Calculated properties

rVV10 predicts that Re1 S6 Sn2 [P-3m1] has a calculated energy gap of 0.0 eV.
DFT (LDA) predicts that ordered In0.5Ga0.5S [P-6m2] (on the lattice of InGaSe2) has a calculated energy gap of 0.5 eV.
PBE+D3 gives ordered CaS0.5Se0.5 [P-6m2] a calculated energy gap of 2.6 eV.
DFT-PBE predicts that ordered Ga1.5Al0.5O3 [Cm] (+3% uniaxial strain along [001], other dimensions held) has a calculated energy gap of 2.5 eV. In experiments on Ga1.5Al0.5O3 (alloy, monoclinic beta, C2/m), the band gap is 5.15 eV (film, XPS energy loss onset).